Calculated properties

| crystal | space group | system | theory | result | measured |
|---|---|---|---|---|---|
| monoclinic K₂LuGaO₄ (potassium lutetium gallium oxide) | No. 10 | cell parameters taken from K₂LuInO₄ | MVS | calculated minimum direct band gap 3.014 eV | - |
| rutile stannic oxide | No. 136 | - | HSE06 | calculated minimum direct band gap 2.927 eV; total energy with respect to the Pnma structure -181.1 meV/atom | band gap 3.8 eV (rutile, powder, UV-vis-NIR diffuse reflectance) |